When beryllium hexaaluminate (space group P2<sub>1</sub>/c) is calculated with B3LYP, the calculated energy gap is 7.75 eV.
When C16 Zr2Ni (space group I4/mcm) is calculated with rev-vdW-DF2, the site-resolved spin magnetic moment of Ni is 0.00 μB.
In the lab, OsP2 (Pnnm) shows a = 5.084, b = 5.874, c = 2.904 Å (120 K, diffraction, on the paper's own axes). We ran vdW-DF2 on marcasite-type osmium diphosphide (space group Pnnm) and found that its cell parameter a is 5.228 Å, its b lattice parameter is 6.076 Å and its lattice constant c is 3.071 Å.
When alunite (KAl<sub>3</sub>(SO<sub>4</sub>)<sub>2</sub>(OH)<sub>6</sub>) is calculated with B3LYP, the Debye temperature is 617 K.
As measured, Y2SiO5 (C2/c) has a refractive index of 1.8 (at 420 nm, at emission peak wavelength). When X2-yttrium orthosilicate is calculated with BLYP (remark: of the electrons alone, at long wavelengths), the refractive index n is 1.84 and the birefringence Δn is 0.0254.
Experiment gives NdPO4 (P21/c) b = 6.956 Å (powder X-ray diffraction, on the paper's own axes). When neodymium phosphate (space group P2<sub>1</sub>/c) is calculated with PBE+D3, the cell parameter a is 6.422 Å, the b lattice parameter is 6.995 Å, the lattice constant c is 8.162 Å and the unit-cell angle β is 126.14 degrees.
In experiments on Bi2Se3 (R-3m), the band gap is 0.27 eV (tetradymite, 298 K). When rhombohedral bismuth selenide (space group R-3m) is calculated with r²SCANh, the calculated minimum direct energy gap is 1.21 eV.
We ran r²SCAN+rVV10 on barium manganese fluoride (space group Cmc2<sub>1</sub>) (remark: in its own antiferromagnetic order) and found that its net spin moment is 0.00 μB/atom.